First-principles data

Sc3MoN4 [#13] | r²SCAN | energy separation to the next valence band of the same spin: 0.13 eV
Hf3Pd12Ag [#123] | r²SCAN | reflectivity at 450 nm: 63 % | reflectivity at 550 nm: 61 % | reflectivity at 633 nm: 55 % | reflectivity at 650 nm: 54 %
ScTi2 [Cmcm] | r²SCAN | electronic density of states at the Fermi level N(EF): 0.38 per eV per atom
Pb2TeBr2 [#164] | r2SCAN shifted to the HSE06 gap with spin–orbit coupling | refractive index in the long-wavelength limit: 3.10 | high-frequency relative permittivity: 9.58 | index of refraction at 589 nm: 3.83 | Δn (long-wavelength limit): 0.233 | double refraction for 589 nm light: 0.325 | E_onset (direct absorption, α = 1/μm): 1.45 eV
C7H9NO2 [#2] | r2SCAN+rVV10 shifted to the HSE06 gap | E_onset (direct absorption, α = 1/μm): 4.82 eV | computed offset of the absorption onset above the band gap: 0.04 eV | E_onset (direct absorption, α = 10/μm): 5.01 eV | direct optical absorption coefficient α at λ = 589 nm: 0.00 per μm | maximum theoretical PV efficiency for a 0.5-micrometer-thick absorber (direct absorption only): 0.0 %
BaSb2 [#11] | r2SCAN+rVV10 | volume per atom: 35.3 Å³ per atom; vs experimental value: volume 35.13 Å³/atom (diffraction)
Sr2Ag2IrO6 [#12] | r²SCAN | absolute local spin moment on Ir including SOC: 1.01 μ_B
PtIr2(NH3)10Cl10 [#12] | r2SCAN+rVV10 | hydrogen 1s occupation number per atom: 0.5 | band center ε_1s − E_VBM of occupied H states: -7.57 eV | chlorine 3p occupation number per atom: 5.5 | band center ε_3p − E_VBM of occupied Cl states: -2.60 eV
La2GeN [#63] | r²SCAN | mean net atomic charge of La from Bader analysis: 1.46 e | mean net atomic charge of Ge from Bader analysis: -1.10 e | mean net atomic charge of N from Bader analysis: -1.83 e
MnTe6O13 [R-3] | HSE | maximum magnitude of the atomic-sphere moment μ(Mn): 4.24 μ_B
Sr2Au3Zn2 [#63] | r²SCAN | ρλ along the worst axis: 21.3 ×10⁻¹⁶ Ω m²
La2Rh3CuSi4 [#115] | r²SCAN | ratio of absorption cross-section to particle volume for a small sphere suspended in water at wavelengths of 400 to 700 nm: 24 μm²/μm³ | ratio of absorption cross-section to particle volume for a small sphere suspended in water at wavelengths of 700 to 1350 nm: 6.2 μm²/μm³
Zn2Co3O8 [P-1] | r2SCAN+U | C24: -20.4 GPa | C25: -7.5 GPa | C26: -4.1 GPa | C34: 57.9 GPa | C35: 0.4 GPa | C36: 2.2 GPa
Mn5Ga6 [#12] | r²SCAN | bulk modulus B: 82 GPa
CaNi4Cu8 [I4/mmm] | r²SCAN | real part ε1 of the complex permittivity for 633 nm light: -5.9 | imaginary dielectric function ε2(633 nm): 18
BaPd3Zn9 [#12] | r²SCAN | imaginary part of the interband dielectric function at 3 eV: 9.4 | imaginary part of the interband dielectric function at 5 eV: 5.4